Simulation summary

Q: What does r2SCAN+rVV10 give for triclinic Y₂SiO₄(CN₂) (P-1, No. 2)?
A: The cell volume per atom is 12.0 Å^3/atom.

Task: estimate the r2SCAN+rVV10 result for orthorhombic RhSb (Pnma, No. 62).
Answer: cell volume per atom 18.4 Å^3/atom
Measurements on it find a volume of 18.26 Å³/atom (diffraction).

Q: What does r2SCAN give for tetragonal CsIrPtAs₂ (I-4m2, No. 119)?
A: The cell volume per atom is 24.1 Å^3/atom.

Task: estimate the r2SCAN result for hexagonal Be (P6₃/mmc, No. 194).
Answer: cell volume per atom 8.2 Å^3/atom

Q: What does r2SCAN+rVV10 give for hexagonal LiCaP (P6₃/mmc, No. 194)?
A: The cell volume per atom is 19.1 Å^3/atom.

Task: estimate the r2SCAN result for CaIrSb (F-43m).
Answer: cell volume per atom 23.2 Å^3/atom

Task: estimate the r2SCAN+rVV10 result for K3PdH3 (P4/mmm).
Answer: cell volume per atom 20.7 Å^3/atom
When K3PdH3 (P42/mnm) is measured, the volume is 21.54 Å³/atom (diffraction).

Q: What does r2SCAN give for trigonal K₃V₅O₁₄ (P31m, No. 157)?
A: The cell volume per atom is 14.9 Å^3/atom.
As measured, it has a volume of 14.72 Å³/atom (100 K, diffraction).

Task: estimate the r2SCAN+rVV10 result for trigonal CsCu₃Te₂ (P-3m1, No. 164).
Answer: cell volume per atom 33.0 Å^3/atom

Q: What does r2SCAN give for La3NpO8 (C2/c)?
A: The cell volume per atom is 14.8 Å^3/atom.

Q: What does r2SCAN give for Th2SbP (R-3m)?
A: The cell volume per atom is 28.7 Å^3/atom.

Task: estimate the r2SCAN+rVV10 result for cubic PtInGa (F-43m, No. 216).
Answer: cell volume per atom 19.5 Å^3/atom

Q: What does r2SCAN give for cubic Y₄PdTl₁₂ (Im-3m, No. 229)?
A: The cell volume per atom is 26.0 Å^3/atom.

Q: What does LDA give for Ca3Mg3PdAl2 (P-62m)?
A: The cell volume per atom is 23.1 Å^3/atom.

Task: estimate the r2SCAN result for rhombohedral Li₃ZrN₂ (R-3m, No. 166).
Answer: cell volume per atom 11.2 Å^3/atom

Task: estimate the HSE06+D3 result for trigonal PbHgS₂ (P3m1, No. 156).
Answer: cell volume per atom 25.6 Å^3/atom

Q: What does PBE give for monoclinic CoAlV₂O₈ (Pm, No. 6)?
A: The cell volume per atom is 10.5 Å^3/atom.

Q: What does r2SCAN give for cubic RhPdBe₂ (Fm-3m, No. 225)?
A: The cell volume per atom is 10.8 Å^3/atom.

Q: What does rev-vdW-DF2 give for SbAs4 (R-3m)?
A: The cell volume per atom is 22.0 Å^3/atom.

Task: estimate the r2SCAN result for RhPb6 (P4/mmm).
Answer: cell volume per atom 28.1 Å^3/atom

Task: estimate the PBEsol result for PtBe2 (I4/mmm).
Answer: cell volume per atom 10.3 Å^3/atom

Q: What does r2SCAN+rVV10 give for tetragonal SrIn₄I₆ (P4/mnc, No. 128)?
A: The cell volume per atom is 38.4 Å^3/atom.

Task: estimate the r2SCAN+rVV10 result for orthorhombic MgSbAs (I2₁2₁2₁, No. 24).
Answer: cell volume per atom 26.8 Å^3/atom

Task: estimate the r2SCAN result for monoclinic CsBiO₂ (C2/c, No. 15).
Answer: cell volume per atom 24.6 Å^3/atom

Q: What does r2SCAN give for Bi2HgS4 (Fd-3m)?
A: The cell volume per atom is 27.2 Å^3/atom.
In experiments on Bi2HgS4 (C2/m), the volume is 25.32 Å³/atom (diffraction).

Task: estimate the r2SCAN+rVV10 result for rhombohedral K₂Cu₅P₃ (R3m, No. 160).
Answer: cell volume per atom 18.1 Å^3/atom

Task: estimate the r2SCAN+rVV10 result for tetragonal ZnB₂Se₄ (I-4, No. 82).
Answer: cell volume per atom 18.4 Å^3/atom

Q: What does r2SCAN+rVV10 give for rhombohedral Li₅Al₆H₄ (R-3m, No. 166)?
A: The cell volume per atom is 11.8 Å^3/atom.

Task: estimate the r2SCAN result for Mo5B4C (P-4m2).
Answer: cell volume per atom 10.4 Å^3/atom

Q: What does r2SCAN+D3 give for Mg2OsH6 (Fm-3m)?
A: The cell volume per atom is 8.0 Å^3/atom.

Task: estimate the r2SCAN+rVV10 result for Cs2PtGe (Cmcm).
Answer: cell volume per atom 48.9 Å^3/atom

Q: What does r2SCAN+rVV10 give for rhombohedral KSnP (R-3m, No. 166)?
A: The cell volume per atom is 29.0 Å^3/atom.